DFT results

Calculations on barium titanate (Pm-3m) (keeping the SrTiO3 lattice) with BLYP yield a compression modulus of 209 GPa. In experiments on unstrained BaTiO3 (cubic perovskite, Pm-3m), the bulk modulus is 200 GPa.
With HSE06@PBE, we obtain for lanthanum lutetium oxide (P3m1) a computed VBM–CBM gap of 6.03 eV. Measurements on LaLuO3 (Pnma) find an optical gap of 5.6 eV (at an unstated temperature, on a single crystal).
Calculations on ScHfCu2 (P4/mmm) (+1% uniaxial strain along [100], other dimensions held) with DFT-PBEsol (remark: without LO-TO splitting) yield a maximum zone-center phonon frequency (no LO-TO splitting) of 217 cm^-1.
Calculations on MgAl2O4 spinel (Fd-3m) with DFT-PBEsol yield a m_e* of 0.37 m_0.